First-principles data

Compound & Symmetry & System & Method & Remark & Result & measured \\
\hline
HfSiO4 & Ima2 & +0.5% uniaxial strain along [100] & AM05 & doubtful & hole effective mass m$_h$* harmonically averaged over directions 2.101 m_0 & - \\
SrZn$_2$Ge$_2$ & I4/mmm, no. 139 & under uniaxial strain of -1% in the [100] direction & r²SCAN & - & calculated E$_g$ 0.0 eV & unstrained SrZn2Ge2 (I4/mmm): band gap 0 eV (metallic, no gap) \\
SnGe$_2$STe$_2$ & Cm, no. 8 & - & HSE06@PBE & - & calculated E$_g$ 0.9 eV & - \\
ZrTiH$_4$ & C2/m, no. 12 & under biaxial strain of -2% in the (001) plane & PBEsol & - & cell volume per atom 8 Å3/atom & - \\